Simulation summary

compound, space group, functional, result, lab value
OsAl2, "I4/mmm, #139", r2SCAN, cohesive energy per atom 5.72 eV atom⁻¹, -
rock-salt rubidium iodide, -, revPBE, bulk modulus B 7 GPa, "bulk modulus = 10.49 GPa (NaCl structure, ultrasonic)"
RbBa2P5O15, "Pc, #7", r2SCAN, calculated min. direct gap 6.02 eV, -
cobalt phosphorus trisulfide, "C2/m, #12", optB88-vdW, spin moment of cobalt 0.75 μB, "ordered moment = 3.5 μB (monoclinic layered, single crystal, for Co, 10 K, single-crystal neutron diffraction)"